DFT results

ZrTiSi₄ (F222, orthorhombic) (under uniaxial strain of +0.8% in the [010] direction) was studied in PBE, where its volume equals 15.6 Å3/atom.

Within LDA, WMo (R3̄m, rhombohedral) (remark: doubtful: the k-mesh, or the interpolation on it, may be too coarse) is found to have a DOS within ~0.2 eV of E_F of 0.786 states/eV per atom and a mean Fermi velocity ⟨v_F⟩ of 6.807 10⁵ m/s.

Within LDA, LiCo6P4 (P-6m2) is found to have a DOS within ~0.4 eV of E_F of 0.596 states/eV per atom.

Within PET-OMat-S (machine-learned potential), La2RhCuSb4 (P-4m2) is found to have a formation energy of -0.76 eV atom⁻¹.

AlGa₃O₆ (Cm, monoclinic) (-1% (010) biaxial strain) was studied in PBEsol (remark: doubtful), where its directional harmonic mean hole mass ⟨1/m_h*⟩⁻¹ equals 0.887 m0.

Ta₅P₆ (P6₃/mcm, hexagonal) (under uniaxial strain of +3% in the [112̄0] direction) was studied in LDA, where its DOS within ~0.4 eV of E_F equals 0.429 states/eV per atom.

WMoS₂Te₂ (Cm, monoclinic) (+1.5% (100) biaxial strain) was studied in GW (G₀W₀@PBEsol), where its calculated band-gap energy equals 0.90 eV.

Ni (Fm-3m) was studied in CHGNet 0.3.0 (machine-learned potential), where its volume equals 10.8 Å3/atom. As measured, Ni (Fm-3m) has a volume of 10.94 Å³/atom (diffraction).